Calculated properties

Within HSE06, L12 VRh3 ((111) plane strained biaxially by +2.4%, remaining dimensions unchanged) is found to have a theoretical band-gap energy of 0.00 eV.
When unstrained NpAsTe (ZrSiS type, P4/nmm) is measured, a = 4.23, c = 8.982 Å. NpAsTe (P4/nmm) (+2% uniaxial strain along [001]) was studied in PBEsol, where its lattice constant a equals 4.031 angstrom, its c-axis lattice parameter equals 8.868 angstrom, its ρ_calc equals 10.13 g/cm³, its mean nearest-neighbour distance equals 2.964 angstrom, its minimum first-shell coordination distance d_min of As equals 2.850 angstrom and its distance from arsenic to the furthest atom in its first coordination sphere equals 2.987 angstrom.
Within HSE06, KCu4S3 (P4/mmm) (+1% biaxial strain in the (001) plane) is found to have a cell volume per atom of 17.8 Å3/atom.
Within PBEsol, ordered Hg0.25Zn0.75S0.25Se0.75 (Cm) ((001) plane strained biaxially by +2.4%, remaining dimensions unchanged) is found to have an effective mass of electrons of 0.05 m0.
As measured, CO2 (Pa-3) has a volume of 14.82 Å³/atom (150 K, diffraction). Within LDA, CO2 (Pbcn) is found to have a cell volume per atom of 12.3 Å3/atom.
Within SCAN, BaGa2GeO6 (R-3) is found to have an effective mass of electrons of 0.37 m0.
Within r2SCAN, IrAuF6 (R-3) is found to have a maximum atom-resolved spin moment of 0.842 μ_B.
In2GaBAs4 (I-42m) was studied in r2SCAN (remark: doubtful: the gap is so narrow that the bands may be inverted), where its harmonic mean of the directional hole effective masses equals 0.070 m0.